Benchmark for C10H4Fe2O7S (P-1)

Volume. Calculations give 12.69 Å³/atom with r2SCAN+rVV10. Measurements give 14.11 Å³/atom (298 K, diffraction) and 14.08 Å³/atom (298 K, diffraction).